tungsten molybdenum sulfide (WMoS<sub>4</sub>) [R3m, #160], (0001) biaxial strain, ε = +2% / PBE+D3(BJ) / average volume per atom 17.8 Å^3/atom
silver indium antimonide (Ag<sub>3</sub>In<sub>3</sub>Sb<sub>2</sub>) [Pmm2, #25], external pressure of 4 GPa / r2SCAN / average volume per atom 22.3 Å^3/atom
chromium sulfide (CrS) [P6<sub>3</sub>/mmc, #194] / HSE06 / total magnetic moment per atom 0.00 Bohr magnetons per atom
tantalum carbide (TaC) [P-62m, #189] / vdW-DF-cx / mean density of states in a window of roughly ±0.2 eV centred on E<sub>F</sub> 0.650 states/eV per atom
La3AlC [Pm-3m], +1.2% shear strain between [110] and [001] / LDA / calculated E<sub>g</sub> 0.00 eV
WGeC<sub>2</sub> [P3m1, #156] / r2SCAN+rVV10 (remark: doubtful: it includes the strain energy of another functional's geometry) / formation enthalpy 0.51 eV/atom
Sc<sub>2</sub>ZnSe<sub>2</sub>Te<sub>2</sub> [C2, #5] / PBEsol / ⟨d⟩ from the Sc site to its 4 NNs 2.669 Å
iridium lead selenide (Ir<sub>3</sub>Pb<sub>2</sub>Se<sub>2</sub>) [R-3m, #166] / MACE-MPA-0 (machine-learned potential) (remark: doubtful: it relaxed to a cell whose proportions differ from the given one's by over 8%) / formation enthalpy 0.02 eV/atom
cubic TiPbO<sub>3</sub> / GLLB-SC / calculated E<sub>g</sub> 3.07 eV
SiGe [P3m1, #156], (0001) biaxial strain, ε = +0.75% / PBEsol / calculated E<sub>g</sub> (direct) 0.825 eV
TaCu intermetallic [Pm-3m, #221] / r2SCAN (remark: doubtful: it includes the strain energy of another functional's geometry) / formation enthalpy 0.19 eV/atom
Mg6ZnS7 [R-3m] / PBE / average electron effective mass 0.41 m_e
NiPS<sub>3</sub> [C2/m, #12], uniaxial strain ε = +3% along [100] / HSE06 (remark: not the ground state) / maximum local spin moment 1.491 Bohr magnetons [experiment: unstrained NiPS3 (monoclinic layered honeycomb, C2/m): ordered moment = 1.05 μB (for Ni, quoted from earlier experiment)]
Ge<sub>2</sub>SSe [R-3m, #166] / PBEsol / shear modulus (VRH average) 50.81 GPa / Young's modulus (Voigt–Reuss–Hill average) 122.3 GPa / C<sub>11</sub> 132.6 GPa / C<sub>12</sub> 28.25 GPa / C<sub>13</sub> 46.07 GPa / C<sub>33</sub> 113.0 GPa
Si<sub>3</sub>GeC<sub>2</sub> [Cc, #9], (001) biaxial strain, ε = +1.2% / CHGNet 0.3.0 (machine-learned potential) / ΔE vs. the undeformed cell 3.409 meV atom⁻¹ / average of the two in-plane principal stresses (tension taken as positive) 3.354 GPa
indium gallium aluminum antimonide (InGaAlSb<sub>3</sub>) [P3m1, #156], uniaxial strain ε = +2.4% along [11-20] / MACE-MPA-0 (machine-learned potential) (remark: without LO-TO splitting) / highest Γ-point phonon frequency 284 cm⁻¹
Ti4AlSi3 [Pm] / r2SCAN / average volume per atom 15.3 Å^3/atom
m-ZrO<sub>2</sub>, sheared by +3.6% between the [010] and [001] axes / PBE / average nearest-neighbour interatomic distance 2.089 Å / smallest first-neighbour distance of zirconium 2.053 Å / longest Zr–neighbour distance in the first coordination sphere 2.362 Å
Tl<sub>2</sub>ClI [R-3m, #166] / LDA / minimum optical phonon frequency ω<sub>min</sub> at the Γ point (imaginary modes negative) 40.71 cm⁻¹
zirconium manganese silicide (Zr<sub>2</sub>MnSi<sub>4</sub>) [Cmcm, #63] / PBE / formation enthalpy -0.62 eV/atom
Fe<sub>2</sub>PtMn<sub>9</sub> intermetallic [P4/mmm, #123], uniaxial strain ε = +1.5% along [100] / SevenNet-0 (machine-learned potential) / average volume per atom 11.3 Å^3/atom
hafnium molybdenum nitride (HfMoN<sub>2</sub>) [P-6m2, #187], external pressure of 6 GPa / MACE-MPA-0 (machine-learned potential) / minimum optical phonon frequency ω<sub>min</sub> at the Γ point (imaginary modes negative) 144.7 cm⁻¹
NiCu intermetallic [Cmmm, #65] / PBEsol / average volume per atom 10.8 Å^3/atom
HfCrN2 [P4/mmm] / PET-OMat-S (machine-learned potential) / bulk elastic modulus 219 GPa
AuAg<sub>9</sub>InSn intermetallic [P4mm, #99], uniaxial strain ε = -2% along [001] / PET-OMAD-S (machine-learned potential) / average volume per atom 17.4 Å^3/atom
layered alpha-AlLiO<sub>2</sub>, (11-20) biaxial strain, ε = +0.5% / PBEsol / calculated E<sub>g</sub> 6.08 eV
cesium gold fluoride (CsAuF<sub>2</sub>) [R-3m, #166] / r2SCAN+D3(BJ) (remark: doubtful) / hole conductivity effective mass (directional harmonic mean) 2.335 m_e
tantalum vanadium sulfide (TaVS<sub>5</sub>) [Pmn2<sub>1</sub>, #31] / PBE / volumetric mass density 3.049 g/cc / average nearest-neighbour interatomic distance 2.197 Å / a-axis lattice constant 4.461 Å / cell parameter along the b axis 6.738 Å / c-axis length 14.21 Å / average distance from the S site to its first coordination shell 2.339 Å
W<sub>4</sub>S<sub>7</sub>Te [Cm, #8], +1.6% [100] uniaxial strain, lateral dimensions fixed / vdW-DF2 / hole conductivity effective mass (directional harmonic mean) 0.726 m_e
copper manganese bismuth selenide (CuMn<sub>2</sub>BiSe<sub>4</sub>) [Cm, #8] / PET-OMat-S (machine-learned potential) / bulk elastic modulus 46 GPa
Pb2FeNbO6 [P4/mmm] / PBEsol (remark: doubtful) / c-axis length 7.995 Å
Cd<sub>7</sub>HgS<sub>6</sub>Te<sub>2</sub> [P3m1, #156], (0001) biaxial strain, ε = +2% / HSE06 / calculated E<sub>g</sub> (direct) 0.524 eV